Simulation summary

MgNb2O6 (magnesium niobium oxide) (space group P4_2/mnm, #136) by DFT-PBEsol -> formation energy -2.82 eV/atom; vs measured: MgNb2O6 (Pbcn): formation enthalpy = -2576 kJ/mol, or -2.966 eV/atom (powder, DSC heat of reaction of MgO with Nb2O5)
rock-salt ZnS (space group Fm-3m) by DFT-PBE (remark: doubtful: it includes the strain energy of another functional's geometry) -> formation energy -0.47 eV/atom; vs measured: ZnS (phase not stated): formation enthalpy = -205.6 kJ/mol (298 K)
ordered Sn0.2Ge0.4Si0.4 (space group R3m, #160) by DFT-PBE -> formation energy 0.12 eV/atom
NbZr2O6 (niobium zirconium oxide) (space group P-3m1, #164) by MACE-MPA-0 (machine-learned potential) -> formation energy -3.12 eV/atom
GeBiGaTe4 (space group I-4m2, #119) by PET-OMat-S (machine-learned potential) -> formation energy -0.02 eV/atom
Ga3PAs2 (space group Cm, #8) by PET-OMat-S (machine-learned potential) -> formation energy -0.35 eV/atom
TiPN3 (space group Amm2, #38) by DFT (LDA) -> formation energy -1.32 eV/atom
ordered GaAs0.25Sb0.75 (space group Amm2, #38) by DFT-PBEsol -> formation energy -0.15 eV/atom
Zn2In2O5 (zinc indium oxide) (space group P6_3/mmc, #194) by DFT-PBE -> formation energy -1.44 eV/atom
Ca3NiO4F (space group I4/mcm, #140) by PBE+U -> formation energy -2.74 eV/atom
ordered ZnSe0.5Te0.5 (space group P-4m2, #115) by DFT-PBEsol -> formation energy -0.51 eV/atom
ordered Hf0.5Ti0.5Si2 (space group F222, #22) by optB86b-vdW -> formation energy -0.52 eV/atom
Sr2Sc2CAs2 (space group P-6m2, #187) by DFT-PBEsol -> formation energy -0.46 eV/atom
intermetallic Ag6InSn (space group P4/mmm, #123) by r2SCAN+D3(BJ) -> formation energy 0.00 eV/atom
AuBiZr2O6 (gold bismuth zirconium oxide) (space group P4/mmm, #123) by MACE-MPA-0 (machine-learned potential) -> formation energy -2.18 eV/atom
PbSi3C4 (space group P-43m, #215) by PET-OMAD-S (machine-learned potential) -> formation energy 0.33 eV/atom
InAlPAs (space group Pmm2, #25) by DFT-PBE -> formation energy -0.39 eV/atom
CuAlI3Br (space group Cm) by optB88-vdW (remark: doubtful: it includes the strain energy of another functional's geometry) -> formation energy -0.83 eV/atom
intermetallic Co2Ag3Al (space group P2/m, #10) by PET-OMat-S (machine-learned potential) -> formation energy 0.18 eV/atom
SbI3 (space group P-31m, #162) by DFT-PBE (remark: doubtful: it includes the strain energy of another functional's geometry) -> formation energy -0.48 eV/atom; vs measured: SbI3 (hexagonal, R-3): formation enthalpy = -100.4 kJ/mol (298 K)
BaTiF6 (barium titanium fluoride) (space group P2/m, #10) by DFT (r2SCAN) -> formation energy -3.48 eV/atom
Si2CO6 (space group C2, #5) by DFT-PBE -> formation energy -2.12 eV/atom
ordered Si0.5Sn0.5 (space group P6_3/mmc, #194) by revPBE (remark: doubtful: it includes the strain energy of another functional's geometry) -> formation energy 0.45 eV/atom
BaCuIrAs2 (barium copper iridium arsenide) (space group I-4m2, #119) by DFT (LDA) -> formation energy -0.50 eV/atom
Sr2TiSnO6 (strontium titanium tin oxide) (space group P4/mbm, #127) by DFT-PBEsol -> formation energy -2.80 eV/atom
HfTa2N3 (hafnium tantalum nitride) (space group P2/m, #10) by PET-OMat-S (machine-learned potential) -> formation energy -1.21 eV/atom
VWO5 (vanadium tungsten oxide) (space group Pmc2_1, #26) by DFT (r2SCAN) (remark: doubtful: it includes the strain energy of another functional's geometry) -> formation energy -2.26 eV/atom
SbGe2BiSe5 (space group P3m1, #156) by rev-vdW-DF2 -> formation energy -0.26 eV/atom
TiSiO4 (space group Cmmm, #65) by MS2 (remark: doubtful: it includes the strain energy of another functional's geometry) -> formation energy -2.81 eV/atom
Pb2HfZrO6 (lead hafnium zirconium oxide) (space group Fm-3m, #225) by DFT-PBE (remark: doubtful: it includes the strain energy of another functional's geometry) -> formation energy -2.52 eV/atom
GeTe (space group P6_3/mmc, #194) by SevenNet-0 (machine-learned potential) -> formation energy -0.07 eV/atom; vs measured: GeTe (R3m): formation enthalpy = -7.8 kcal/mol (298 K)
intermetallic Fe2IrPt3Ni2 (space group Pmmm, #47) by DFT-PBEsol -> formation energy -0.12 eV/atom